DFT results

Th3P4-type La$_{3}$S$_{4}$ | vdW-DF3-opt2 | magnetic moment 0.0 μB per atom
Cs2AgBiBr6 (Fm-3m) | RPBE | aggregate shear modulus 3.54 GPa | Young's modulus (isotropic average) 9.82 GPa | polycrystalline Poisson's ratio ν 0.385 | C11 16.3 GPa | C12 13.2 GPa | C13 13.2 GPa; vs lab value: Young's modulus = 22.6 GPa, C11 = 40.2 GPa (single crystal, 293 K, Brillouin light scattering), C12 = 17.6 GPa (by inelastic x-ray scattering, on a single crystal)
Heusler MnCo$_{2}$Ge | r2SCAN+D4 | spin magnetic moment μ$_{S}$ on the cobalt atom 1.04 Bohr magnetons | spin magnetic moment μ$_{S}$ on the manganese atom 3.16 Bohr magnetons; vs lab value: ordered moment = 0.93 μB (for Co, XMCD), ordered moment = 3.25 μB (for Mn, XMCD)
andradite (Fe$_{2}$Ca$_{3}$Si$_{3}$O$_{12}$) | LDA | atomic volume 11 Å^3/atom; vs lab value: volume = 10.98 Å³/atom (350 K, diffraction)
rock-salt AgF (Fm-3m) | r2SCAN+D4 (remark: without LO-TO splitting) | highest optical phonon frequency at Γ 200 cm^-1; vs lab value: zone-centre TO phonon = 5.1 THz (NaCl structure)
SrGa2S4 (Fddd) | HSEsol (remark: of the electrons alone, at long wavelengths) | refractive index n 2.20 | birefringence 0.209
dysprosium arsenide (Fm$\bar{3}$m, cubic) | r²SCAN | atomic volume 24 Å^3/atom; vs lab value: volume = 24.14 Å³/atom (diffraction)
alpha-bismuth niobate | r2SCAN+D3 | optical permittivity ε$_{opt}$ 5.61
SrGeO3 (Pm-3m) | HSEsol | calculated band gap 2.4 eV; vs lab value: band gap = 2.8 eV (cubic perovskite)
Al$_{5}$Co$_{2}$ (P6$_{3}$/mmc, hexagonal) | BLYP | spin magnetic moment μ$_{S}$ on the cobalt atom 0.00 Bohr magnetons
ferric oxychloride (Pmmn, orthorhombic), at the r2SCAN+U+rVV10 geometry | B3LYP (remark: it relaxed far from the starting structure) | calculated smallest direct gap 2.90 eV
trigonal lithium hexafluorozirconate | LDA | enthalpy of formation -3.6 eV atom⁻¹
α-magnesium antimonide | r2SCANh | lattice parameter a 4.565 Å | lattice parameter c 7.224 Å; vs lab value: a = 4.582, c = 7.243 Å (α, La2O3 type)
Ag$_{2}$GeS$_{3}$ (Cmc2$_{1}$, orthorhombic) | revTPSS | atomic volume 22 Å^3/atom; vs lab value: volume = 22.06 Å³/atom (diffraction)
paraelectric SbSI (Pnma) | PBE+D3, Reuss's bound, as under hydrostatic pressure | bulk modulus 21 GPa
beta-selenium tetrachloride | HSEsol | calculated smallest direct gap 4.14 eV
alpha-beryllium bromide | vdW-DF3-opt2 | atomic volume 26 Å^3/atom; vs lab value: volume = 26.77 Å³/atom (diffraction)
rock-salt BaS (Fm-3m) | revTPSS | enthalpy of formation -2.2 eV atom⁻¹; vs lab value: formation enthalpy = -460 kJ/mol (298 K)
Cu3Au-type Au$_{3}$Pd | r2SCANh | lattice parameter a 4.064 Å
rutile magnesium fluoride (P4$_{2}$/mnm, tetragonal) | LDA | static dielectric constant 5; vs lab value: static permittivity = 5.5
SnTl$_{2}$S$_{3}$ (C2/m, monoclinic), structure from r2SCAN with the rVV10 vdW correction | evGW0 | calculated band gap 2.0 eV; vs lab value: band gap = 1.44 eV (indirect)
rock-salt RbCl (Fm-3m) | revPBE+D3 | static dielectric constant 5; vs lab value: static permittivity = 4.91 (single crystal, 298 K)
gurimite (barium orthovanadate) | PBEsol, harmonic, on the crystal relaxed again in that (remark: without LO-TO splitting) | highest optical phonon frequency at Γ 860 cm^-1
α-pentatantalum trisilicide (I4/mcm, tetragonal) | revTPSS | lattice parameter a 6.497 Å | lattice parameter c 11.815 Å; vs lab value: a = 9.88 Å (T1, tetragonal)